Simulation summary

rhombohedral In2NTi2 in R-3m
functional: PET-OMAD-S (machine-learned potential)
frequency of the lowest Γ-point optical mode (negative values denote imaginary frequencies): 81.72 1/cm

monoclinic Ni5Pt2 in C2/m, (100) slab, film thickness 7.9 Å
functional: PBEsol
density of electronic states g(E) within roughly 0.2 eV on either side of the Fermi level: 1.583 states/eV per atom
DOS spin polarization near E_F: -68.03 %
largest atomic spin magnetic moment: 0.846 Bohr magnetons

hexagonal-diamond Ge, Fe_Ge center, 1/48 substitution
functional: GFN1-xTB (tight binding)
theoretical E_gap (HOMO-LUMO): 0.028 eV

tetragonal NiPt4 in I4/m, (110) slab, film thickness 12.9 Å
functional: HSE06
remark: doubtful
work function: 5.1 eV

orthorhombic CNaNpO5 in Pmn2_1
functional: r²SCAN
V/N: 14 Å^3/atom
experiment: volume 14.16 Å³/atom (diffraction)

In3Ga5P7As in Pmm2, neutral In-on-P antisite (site 1 of 7), 32-atom cell
functional: HSE06
remark: doubtful: the moment doesn't fit the electron count, so bands are partly filled on this k-mesh
theoretical maximum gap around the Fermi energy: 0.244 eV
theoretical E_gap (HOMO-LUMO): 0.000 eV
total spin magnetic moment of the cell: 1 Bohr magnetons
largest atomic spin magnetic moment: 0.154 Bohr magnetons

stannite Cu2ZnGeS4 in I-42m, O substituting for S, 1 in 16
functional: PBEsol
substitutional energy: -0.6 eV

TaCoSi in F-43m, Hf substituting for Ta, 1 in 8
functional: TM
substitutional energy: 0.3 eV